- CoNiO2 (space group Fd-3m, no. 227): PBE (remark: doubtful) theoretical energy gap 0.0 eV
- Ti2Si3C5 (space group P3m1, no. 156), ε = +2.4% along [1-100], all other strain components zero: PBEsol (remark: doubtful) directionally averaged hole effective mass (harmonic mean) 0.679 mₑ
- HfTiSi2O8 (space group I-4m2, no. 119), (001)-plane biaxial strain: -2.4%: HSEsol theoretical energy gap 4.2 eV
- In2O2ClBr (space group Pmm2, no. 25), strained +2.25% in shear between [100] and [001]: PBE+D3(BJ) total energy per atom referenced to zero strain 0.400 meV per atom, τ 0.279 GPa
- Pb2Si3 (space group C2/m, no. 12): PET-OMat-S (machine-learned potential) frequency of the lowest Γ-point optical mode (negative values denote imaginary frequencies) 33.46 cm^-1
- Ti3VC2N2 (space group R-3m): PET-OMAD-S (machine-learned potential) (remark: without LO-TO splitting) top zone-centre optical mode 710 cm^-1
- IrPt (space group Cmmm): WC density of electronic states g(E) within roughly 0.2 eV on either side of the Fermi level 1.215 states/eV per atom, mean Fermi speed 5.461 10⁵ m/s
- Sr2NbTiO6 (space group P4/mmm, no. 123), (001)-plane biaxial strain: +3%: PBE density of electronic states g(E) within roughly 0.2 eV on either side of the Fermi level 0.220 states/eV per atom
- In2GaAs3 (space group P3m1, no. 156), lattice fixed to that of In2GaSb3: PBE average nearest-neighbor distance 2.770 Å, average As-site bond length (4 nearest neighbors) 2.817 Å
- GeSnO4 (space group Cmmm, no. 65): SevenNet-0+D3(BJ) (machine-learned potential) average volume per atom 11 Å3/atom
- InAl2PAs2 (space group Imm2): PBE average volume per atom 24 Å3/atom
- Mg3ZnS3Se (space group Pmm2, no. 25), (001)-plane biaxial strain: -1%: PET-MAD-S 1.6 (machine-learned potential) average volume per atom 23 Å3/atom
- pyrite IrO2: vdW-DF-C09 average volume per atom 10 Å3/atom; vs experiment: IrO2 (P42/mnm): volume = 10.68 Å³/atom (diffraction)
- SnSi3C4 (space group P-43m, no. 215), (111)-plane biaxial strain: -1%: PBEsol directionally averaged hole effective mass (harmonic mean) 0.592 mₑ, total energy per atom referenced to zero strain 3.736 meV per atom, average in-plane stress (tensile positive) -5.165 GPa
- MoS2, 2D sheet, uniaxial ε = -1% along the shortest lattice translation: GFN1-xTB (tight binding) theoretical minimum vertical band gap 1.458 eV
- HfTi2V3N6 (space group C2/m), +2% uniaxial strain along [001], other dimensions held: PBEsol density of electronic states g(E) within roughly 0.4 eV on either side of the Fermi level 0.560 states/eV per atom, total energy per atom referenced to zero strain 5.993 meV per atom, tension-positive uniaxial stress 9.921 GPa